Simulation summary

Task: estimate the PBE result for CsLiNb2O6 (P4/mmm).
Answer: theoretical smallest direct gap 1.524 eV

Q: What does WC give for CaCl2 (P42/mnm)?
A: The theoretical smallest direct gap is 5.254 eV.
As measured, CaCl2 (Pnnm) has a band gap of 10.5 eV (single crystal, XPS and quantum yield).

Task: estimate the HSE06+D3(BJ) result for AgAu2N (P4/mmm) (-1% biaxial strain in the (001) plane).
Answer: theoretical smallest direct gap 0.967 eV

Q: What does HSE06@PBE give for HfO4Si (Ima2) (-0.5% uniaxial strain along [100])?
A: The theoretical smallest direct gap is 6.085 eV.

Q: What does optB88-vdW give for AlBiS3 (R3c)?
A: The theoretical smallest direct gap is 1.689 eV.

Q: What does PBE give for bulk Janus 3R-MoSSe (-2% biaxial strain in the (0001) plane)?
A: The theoretical smallest direct gap is 1.701 eV.

Q: What does HSE06 give for a 2D sheet of S2W (-2% biaxial strain in its plane)?
A: The theoretical smallest direct gap is 2.587 eV.

Task: estimate the HSE06 result for a 2D sheet of SSeW.
Answer: theoretical smallest direct gap 2.379 eV

Q: What does GLLB-SC give for HfO2 (P42/nmc) (-2.4% biaxial strain in the (100) plane)?
A: The theoretical smallest direct gap is 7.680 eV.
Experimentally, unstrained HfO2 (phase not stated) has a smallest direct gap of 5.9 eV.

Task: estimate the LDA result for AlGa2N3 (P3m1).
Answer: theoretical smallest direct gap 2.519 eV
Experiment gives AlGa2N3 (alloy, P63mc) a band gap of 4.09 eV (film, photoluminescence peak).

Q: What does GW (G₀W₀@PBE) give for Ga4S2SeTe (P3m1)?
A: The theoretical smallest direct gap is 1.258 eV.

Task: estimate the HSE06@PBE result for F4GaTl (I-4m2).
Answer: theoretical smallest direct gap 6.104 eV

Task: estimate the PBE0 result for Sc3GaN4 (R-3m).
Answer: theoretical smallest direct gap 3.458 eV

Task: estimate the r2SCAN result for BInN2 (R3m) (at 2.5 GPa).
Answer: theoretical smallest direct gap 1.151 eV

Q: What does PBEsol give for MgO6Si2Zn (R3)?
A: The theoretical smallest direct gap is 4.726 eV.

Q: What does HSE06@PBE give for Ba2LaO6Ta (C2/m)?
A: The theoretical smallest direct gap is 5.584 eV.

Q: What does HSE06@PBE give for AlInO3 (R3) (-1.5% biaxial strain in the (0001) plane)?
A: The theoretical smallest direct gap is 4.449 eV.

Q: What does r2SCAN+D3(BJ)-ATM give for parascandolaite (F3KMg)?
A: The theoretical smallest direct gap is 8.690 eV.

Task: estimate the PBEsol result for La2RuTiO6 (Fm-3m) (at 15 GPa) (remark: doubtful: the gap is so narrow that the bands may be crossed or inverted).
Answer: theoretical smallest direct gap 1.043 eV

Task: estimate the HSE06@PBE result for AgO2Y (P63/mmc) (+1.2% biaxial strain in the (0001) plane).
Answer: theoretical smallest direct gap 4.279 eV

Q: What does r2SCAN give for defect chalcopyrite Ga2S4Zn (+2% biaxial strain in the (001) plane, other dimensions held)?
A: The theoretical smallest direct gap is 2.739 eV.

Q: What does GW (G₀W₀@PBE) give for O8ScTa2Y (P2) (+0.5% biaxial strain in the (001) plane)?
A: The theoretical smallest direct gap is 5.974 eV.

Task: estimate the GW (G₀W₀@LDA) result for Sr3O2Se (P-3m1) (on the lattice of Sr3O2S).
Answer: theoretical smallest direct gap 3.254 eV

Task: estimate the HSE06@PBE result for Cl3Y2 (C2/m) (+3.6% biaxial strain in the (001) plane).
Answer: theoretical smallest direct gap 1.356 eV
Measurements on Cl3Y2 (C2/m) find an optical gap of 1.14 eV (at room temperature, from optical reflectance, on a pressed powder).